{"formula": "AlBP2", "sg": "Pmn21", "xc": "GW (G0W0 from PBEsol)", "calculated bandgap energy [eV]": 1.22}
{"formula": "TaNbMoNi", "sg": "F-43m", "xc": "HSE06", "calculated bandgap energy [eV]": 0.00}
{"formula": "ZrTiZnIn", "sg": "P4mm", "xc": "PBEsol", "calculated bandgap energy [eV]": 0.00}
{"formula": "Mg2CdHgTe4", "sg": "P3m1", "case": "+1% biaxial strain in the (0001) plane", "xc": "mBJ", "calculated bandgap energy [eV]": 1.17}
{"formula": "In4NPAs2", "sg": "P-42m", "xc": "HSE06", "calculated bandgap energy [eV]": 0.00}
{"formula": "tetragonal TlInTe2", "sg": "I4/mcm", "case": "at 6 GPa", "experimental value": "TlInTe2 (I4/mcm) at ambient pressure: band gap 0.86 eV (indirect)", "xc": "LDA", "calculated bandgap energy [eV]": 0.00}
{"formula": "KLiMgS2", "sg": "I-4m2", "xc": "r²SCAN", "calculated bandgap energy [eV]": 3.83}
{"formula": "double perovskite Ba2ScTaO6", "experimental value": "band gap 4.66 eV (powder, diffuse reflectance)", "xc": "HSE06", "calculated bandgap energy [eV]": 4.70}